Simulation summary

formula; space group; case; experiment; functional; remark; top zone-centre optical mode [cm⁻¹]
ZnIn2Se4 (zinc indium selenide); I-4, No. 82; +2.25% biaxial strain parallel to (001); -; DFT (PBEsol); without LO-TO splitting; 207
diamond cubic Si; -; -; highest zone-centre phonon 520.2 cm⁻¹ (diamond, single crystal, 298 K, Raman scattering); SevenNet-0 (machine-learned potential); without LO-TO splitting; 417
rutile NiF2; P42/mnm; +1.6% biaxial strain in the (001) plane; -; DFT (PBEsol); without LO-TO splitting; 470
intermetallic WCuAl4; Cmme, No. 67; -; -; PET-MAD-S 1.6 (machine-learned potential); without LO-TO splitting; 362
ordered AlP0.75Sb0.25; Cm, No. 8; using the Ga4P3Sb cell parameters; -; GFN1-xTB (tight binding); without LO-TO splitting; 363
WS2 (tungsten sulfide); P63/mmc, No. 194; -; highest zone-centre phonon 438 cm⁻¹ (at 300 K, by infrared reflectance, on a pressed pellet); GFN1-xTB (tight binding); without LO-TO splitting; 450
YScInN3 (yttrium scandium indium nitride); P3m1, No. 156; -; -; r2SCAN+rVV10; without LO-TO splitting; 608
cubic RbCdF3; Pm-3m, No. 221; using the CsCdF3 cell parameters; -; DFT (PBEsol); without LO-TO splitting; 384